Simulation summary

## BaCu2S2 (space group I4_1/amd), under biaxial strain of -3% in the (001) plane
r²SCAN results
mean atomic volume: 24.0 Å³ per atom
observed: unstrained BaCu2S2 (Pnma): volume = 19.51 Å³/atom (diffraction)

## HfSe2 (space group R-3m), under biaxial strain of +1.5% in the (0001) plane
HSE06+D3 results
remark: doubtful: two programs disagree under rev-vdW-DF2
calculated bandgap: 1.27 eV
observed: unstrained HfSe2 (P-3m1): band gap = 1.1 eV

## Al3GaP2Sb2 (space group P-4m2), +2% axial strain in the [001] direction
r²SCAN results
remark: doubtful
relative permittivity εr (electronic contribution, averaged over directions): 9.739
long-wavelength index of refraction (isotropic average): 3.121

## CsF3K2 (space group P-3m1)
GGA-PBEsol results
calculated direct gap Eg,dir: 5.893 eV

## Cl (space group Cmce), 8 GPa
PET-OMAD-S+D3(BJ) (machine-learned potential) results
wavenumber of the lowest-lying optical phonon at the Brillouin zone centre (negative if imaginary): 51.32 cm⁻¹

## Cd4HgSeTe4 (space group R3m)
HSE12s results
calculated direct gap Eg,dir: 0.845 eV

## HfZrSn2As2 (space group P4mm)
optPBE-vdW results
E_form: -0.47 eV/atom

## AuCu2PSe4 (space group I-42m)
PBEsol+D4 results
E_form: -0.03 eV/atom

## ramsdellite O2Ti, +2.4% biaxial (100) strain at constant perpendicular cell length
r²SCAN results
wavenumber of the lowest-lying optical phonon at the Brillouin zone centre (negative if imaginary): 46.51 cm⁻¹
relative permittivity εr (electronic contribution, averaged over directions): 5.666
long-wavelength index of refraction (isotropic average): 2.380
observed: unstrained O2Ti (phase not stated): refractive index = 2.586; unstrained O2Ti (rutile, P42/mnm): electronic permittivity = 7.37 (weighted mean over directions)

## AgCa2In (space group P4/mmm)
HSE results
calculated bandgap: 0.00 eV

## Al2BaO4 (space group P6_322)
GGA-PBEsol results
mean atomic volume: 14.8 Å³ per atom
observed: volume = 14.82 Å³/atom (diffraction)

## Ni2SnZr (space group P6_3/mmc), cell parameters taken from ZrNi2Al
GGA-PBEsol results
electronic DOS in a window of about ±0.2 eV centered on the Fermi energy: 0.686 states/eV per atom

## SrS3 (space group Aea2)
r2SCAN+D3(BJ) results
remark: doubtful
relative permittivity εr (electronic contribution, averaged over directions): 4.955
long-wavelength index of refraction (isotropic average): 2.226

## CaH2 (space group P42/mnm)
r²SCAN results
density ρ: 1.482 g/cc
mean distance to the closest neighbouring atom: 2.241 angstrom
a-axis lattice constant: 5.081 angstrom
unit-cell edge length c: 3.654 angstrom
minimum distance from Ca to any other atom: 2.241 angstrom
observed: CaH2 (orthorhombic, Pnma): density = 1.9 g/cm³ (calculated from unit cell)

## CdZn3Se3Te (space group R3m)
GGA-PBEsol results
remark: without LO-TO splitting
highest phonon wavenumber at q = 0 (without LO–TO splitting): 233 cm⁻¹

## CdSeTeZn (space group I2_12_12_1), 6 GPa
DD-r2SCANH results
calculated bandgap: 2.13 eV

## CaRu2GeAs (space group I4mm)
PET-OMat-S (machine-learned potential) results
elastic constant C44: 47.48 GPa
isotropic Poisson ratio (VRH): 0.265
isotropic aggregate VP: 5.049 km/s
S-wave velocity of the polycrystalline material: 2.854 km/s
Debye temperature from elastic constants: 357.7 K

## Heusler Co2GaMn, -0.8% axial strain in the [110] direction
HSE results
remark: doubtful
wavenumber of the lowest-lying optical phonon at the Brillouin zone centre (negative if imaginary): 179.8 cm⁻¹

## AuGe2NiY (space group I-4m2)
HSE results
calculated bandgap: 0.00 eV

## Y6Cd2AlIn3 (space group I4mm)
r²SCAN results
remark: without LO-TO splitting
highest phonon wavenumber at q = 0 (without LO–TO splitting): 225 cm⁻¹

## GeLa4O4Pb3 (space group I4mm)
HSE12s+SOC results
remark: doubtful
electronic DOS in a window of about ±0.4 eV centered on the Fermi energy: 0.226 states/eV per atom

## BHf2Se MAX phase, cell parameters taken from Hf2CSe
SCAN+rVV10 results
electronic DOS in a window of about ±0.2 eV centered on the Fermi energy: 0.378 states/eV per atom

## CoLi2O2S2Sr2 (space group I4/mmm)
r²SCAN results
electronic DOS in a window of about ±0.2 eV centered on the Fermi energy: 0.222 states/eV per atom
degree of spin polarisation around EF: -75.78 %
maximum spin magnetic moment on a single atom: 2.204 Bohr magnetons

## ZnGeAsSb (space group Cc)
r²SCAN results
density ρ: 5.479 g/cc
mean distance to the closest neighbouring atom: 2.498 angstrom
a-axis lattice constant: 8.347 angstrom
cell parameter along the b axis: 8.348 angstrom
unit-cell edge length c: 7.130 angstrom
lattice angle β of the conventional cell: 125.2 deg

## TaNbO2Br4I2 (space group Cm), +1.6% uniaxial strain along [001]
HSE06+D3(BJ) results
calculated direct gap Eg,dir: 1.825 eV

## Cl2Mg3Te2 (space group I2_13)
mBEEF results
electron effective mass: 0.77 m_e

## Bi3O4Se2Y (space group Amm2)
DD-PBE0 results
calculated bandgap: 2.06 eV

## MoP2 (space group P-6m2)
SCAN results
calculated bandgap: 0.00 eV
observed: MoP2 (orthorhombic Cmc21): band gap = 0 eV (metallic, no gap)

## AlGaN3Sc (space group Imm2), under biaxial strain of -2% in the (001) plane
HSE results
calculated direct gap Eg,dir: 3.010 eV

## MnRhPtGa (space group F-43m), on the lattice of MnRhPtAl
GGA-PBEsol results
calculated bandgap: 0.00 eV

## GeSi5Sn2 (space group Pmm2)
GFN1-xTB (tight binding) results
modulus of rigidity (Hill average): 33.19 GPa
Young's modulus (Voigt–Reuss–Hill average): 87.49 GPa
isotropic Poisson ratio (VRH): 0.318
HV (empirical estimate): 5.011 GPa
isotropic aggregate VP: 5.698 km/s
S-wave velocity of the polycrystalline material: 2.943 km/s

## AlB2-type HfB2 (space group P6/mmm)
rev-vdW-DF2 results
remark: without LO-TO splitting
highest phonon wavenumber at q = 0 (without LO–TO splitting): 806 cm⁻¹